Simulation summary

hcp Mn (P63/mmc), pressure: 6 GPa by PBEsol => volume per atom 10.1 Å^3/atom [measured: Mn (I-43m) at ambient pressure: volume 12.20 Å³/atom (diffraction)]
PbGe2SiO8 (P2), keeping the SnGe2SiO8 lattice by PBE (remark: doubtful) => orientationally averaged effective hole mass (harmonic average) 2.642 m0